{"compound": "Ag2CdHfS2Te2", "space_group": "Fmm2", "method": "DFT-PBEsol", "computed band gap [eV]": 0.52}
{"compound": "Ag3Au2Sn", "space_group": "C2", "method": "DFT-HSE06", "volume per atom [A^3/atom]": 18.4}
{"compound": "SrTiSi2O7", "space_group": "Cmcm", "system": "+0.75% uniaxial strain parallel to [001]", "method": "DFT-PBEsol", "volume per atom [A^3/atom]": 12.5}
{"compound": "MgBiSbF12", "space_group": "P1", "method": "r2SCAN+D3(BJ)", "volume per atom [A^3/atom]": 13.2}
{"compound": "Ba2RuCuN", "space_group": "P4/mmm", "method": "HSEsol", "volume per atom [A^3/atom]": 23.8}
{"compound": "B1 baria", "system": "+2.4% biaxial strain parallel to (001), zero out-of-plane strain", "method": "DFT (LDA)", "computed minimum direct band gap [eV]": 1.760, "observed": "unstrained BaO (NaCl type, Fm-3m): smallest direct gap = 3.98 eV (single crystal, 2 K, direct gap at X point)"}
{"compound": "In3Al2PSb4", "space_group": "R3m", "system": "(0001) plane strained biaxially by +2%", "method": "PBE0", "computed minimum direct band gap [eV]": 0.792}
{"compound": "V3C2N", "space_group": "Immm", "system": "(001) plane strained biaxially by +0.5%", "method": "DFT-PBEsol", "remark": "without LO-TO splitting", "highest optical phonon frequency at Γ [cm⁻¹]": 695}
{"compound": "Mg4SSeTe2", "space_group": "R3m", "method": "MACE-MPA-0 (machine-learned potential)", "elastic stiffness constant C44 [GPa]": 12.79, "Hill-averaged Poisson ratio": 0.346, "longitudinal sound speed in the polycrystalline material [km s⁻¹]": 4.534, "isotropic aggregate VS [km s⁻¹]": 2.200, "Debye temperature derived from elastic moduli [K]": 237.8}
{"compound": "LaHfAu2Ga2", "space_group": "P-6m2", "method": "PET-OMat-S (machine-learned potential)", "volume per atom [A^3/atom]": 21.2}
{"compound": "Fe3Zn", "space_group": "Pm-3m", "method": "DFT-PBEsol", "computed band gap [eV]": 0.00}
{"compound": "Mg4ZnSe5", "space_group": "I-4m2", "method": "DFT-PBEsol", "heat of formation [eV per atom]": -1.10}
{"compound": "Cd2Sn2BiAs3", "space_group": "C2", "method": "PET-OMat-S+D3(BJ) (machine-learned potential)", "Hill-averaged shear modulus GH [GPa]": 17.51, "Hill-averaged Young's modulus [GPa]": 46.01, "Hill-averaged Poisson ratio": 0.314, "longitudinal sound speed in the polycrystalline material [km s⁻¹]": 3.252, "isotropic aggregate VS [km s⁻¹]": 1.694, "Debye temperature derived from elastic moduli [K]": 180.7}
{"compound": "HfTiMoPt", "space_group": "P4mm", "method": "DFT-PBEsol", "density of electronic states g(E) within roughly 0.2 eV on either side of the Fermi level [states/eV per atom]": 0.698, "average electron speed at the Fermi level [10⁵ m/s]": 3.557}
{"compound": "MgAs4O8", "space_group": "P-1", "method": "r2SCAN+D3(BJ)-ATM", "me* [m0]": 0.94}
{"compound": "C2INO", "space_group": "P-1", "method": "DFT (LDA)", "volume per atom [A^3/atom]": 18.8}
{"compound": "Zn2Cd4SeTe5", "space_group": "P3m1", "method": "DFT-r2SCAN", "volumetric mass density [g/cm3]": 5.634, "mean nearest-neighbour distance [Å]": 2.693, "a [Å]": 4.477, "lattice parameter c [Å]": 22.03, "Zn-site bond length averaged over the 4 nearest neighbours [Å]": 2.668}
{"compound": "Au2SiSe3", "space_group": "Cc", "method": "DFT-r2SCAN", "volume per atom [A^3/atom]": 25.1}
{"compound": "A15 Nb3Ge", "space_group": "Pm-3n", "system": "+0.75% uniaxial strain along [110]", "method": "SevenNet-l3i5 (machine-learned potential)", "volume per atom [A^3/atom]": 17.4, "observed": "unstrained Nb3Ge (Pm-3n): volume = 17.25 Å³/atom (diffraction)"}
{"compound": "Ga3AlPAs3", "space_group": "P3m1", "system": "-1% biaxial strain in the (0001) plane", "method": "DFT-r2SCAN", "volume per atom [A^3/atom]": 21.8}
{"compound": "Li2H6PtO6", "space_group": "P-3", "system": "(0001) plane strained biaxially by -2.25%", "method": "HSE06+D3", "a [Å]": 5.191, "lattice parameter c [Å]": 4.520, "volumetric mass density [g/cm3]": 4.895, "mean nearest-neighbour distance [Å]": 1.177, "minimum first-shell distance around H [Å]": 0.972, "largest H–ligand distance in the first coordination shell [Å]": 0.972, "observed": "unstrained Li2H6PtO6 (P-3): a = 5.341 Å"}
{"compound": "Ag4C2SO5", "space_group": "Pm", "method": "DFT-PBEsol", "isotropic aggregate VS [km s⁻¹]": 1.321, "Debye temperature derived from elastic moduli [K]": 186.0}
{"compound": "ScIr2In", "space_group": "Fm-3m", "method": "PET-OMAD-S (machine-learned potential)", "compression modulus [GPa]": 186}
{"compound": "HfTaNb", "space_group": "I4mm", "method": "DFT-HSE06", "elastic stiffness constant C13 [GPa]": 108.7, "elastic stiffness constant C33 [GPa]": 226.8, "elastic stiffness constant C44 [GPa]": 45.92, "Hill-averaged Poisson ratio": 0.327, "longitudinal sound speed in the polycrystalline material [km s⁻¹]": 4.101, "isotropic aggregate VS [km s⁻¹]": 2.078}
{"compound": "TaNbCo6Al4", "space_group": "I4/mmm", "system": "(001) plane strained biaxially by -1.5%", "method": "DFT (LDA)", "density of electronic states g(E) within roughly 0.4 eV on either side of the Fermi level [states/eV per atom]": 0.576}
{"compound": "Zr2TaSi2", "space_group": "P4/mbm", "method": "PET-OMat-S (machine-learned potential)", "compression modulus [GPa]": 153}
{"compound": "barium disulfide", "space_group": "I4/mcm", "method": "DFT (LDA)", "volume per atom [A^3/atom]": 25.9, "observed": "BaS2 (C2/c): volume = 29.04 Å³/atom (diffraction)"}
{"compound": "BaSrZr2O6", "space_group": "P-6m2", "method": "r2SCAN+rVV10", "volume per atom [A^3/atom]": 15.0}
{"compound": "Cd3ZnSe3Te", "space_group": "P3m1", "method": "DFT-r2SCAN", "remark": "without LO-TO splitting", "highest optical phonon frequency at Γ [cm⁻¹]": 217}
{"compound": "Fe2O5", "space_group": "C2/m", "method": "DFT (LDA)", "remark": "not the ground state", "total magnetic moment per atom [Bohr magnetons per atom]": 0.20}
{"compound": "Na4Au2PSb", "space_group": "Amm2", "method": "optB88-vdW", "volume per atom [A^3/atom]": 23.7}
{"compound": "HfRuIrSi2", "space_group": "I-4m2", "method": "MACE-MPA-0 (machine-learned potential)", "compression modulus [GPa]": 231}